Simulation summary

According to r2SCAN+rVV10, magnesium metavanadate (MgV2O6) (P-31m) has a cell volume per atom of 10 Å3/atom. Experimentally, MgV2O6 (C2/m) has a volume of 11.28 Å³/atom (diffraction).

According to PET-OMAD-S (machine-learned potential), Zn2CdHg2Se2Te3 (P1) (P1 site ordering, fraction of unlike pairs = 59%) has a compression modulus of 47 GPa.

At the HSE06 level, Ga3Cu3SeS5 (P31m) shows a calculated VBM–CBM gap of 1.1 eV.

At the HSE06 level, BaPbTa2O6 (P4/mmm) (+2% biaxial strain in the (001) plane) shows an average DOS within approximately ±0.2 eV of the Fermi level of 0.223 states/eV per atom.

According to HSE06, Mn2ZnGa intermetallic (I4/mmm) has a net magnetization of 0.0 Bohr magnetons per atom.

At the rev-vdW-DF2 level, Ca3Fe2O5Br2 (I4/mmm) (-1.5% biaxial strain parallel to (001)) shows an average DOS within approximately ±0.4 eV of the Fermi level of 0.417 states/eV per atom, a spin polarization near the Fermi level of -34.98 %, a highest spin moment of any atom of 2.858 μB, a strain energy E_s of 4.301 meV per atom and an avg. in-plane stress (+ = tension) of -2.852 GPa.

According to r2SCAN, InAsS4 (I-4) has a second-order elastic constant C13 of 19.04 GPa, a second-order elastic constant C33 of 31.66 GPa, a second-order elastic constant C44 of 18.34 GPa, a Poisson's ratio (Voigt–Reuss–Hill average) of 0.259, a polycrystalline longitudinal elastic wave velocity v_l of 3.188 km/s and a polycrystalline transverse sound velocity of 1.819 km/s.

At the PET-OMat-S (machine-learned potential) level, lead cadmium telluride (Pb4CdTe5) (C2/m) (pressurized to 1.5 GPa) shows a cell volume per atom of 33 Å3/atom.